Se [P3121], +1% uniaxial strain along [0001] | MACE-MPA-0+D3(BJ) (machine-learned potential) (remark: doubtful: it relaxed to a cell whose proportions differ from the given one's by over 8%) | V/N: 28.7 Å^3/atom [experiment: unstrained Se (P3121): volume 27.26 Å³/atom (diffraction)]